Simulation summary

DFT (PBE) gives Ag$_5$In$_3$O$_4$ (C2/m) a volume of 20 Å³/atom.

CHGNet 0.3.0 (machine-learned potential) predicts that CuAl (P$\bar{1}$) (+1% uniaxial strain parallel to [001]) has a volume of 14 Å³/atom. When unstrained CuAl (C2/m) is measured, the volume is 14.03 Å³/atom (diffraction).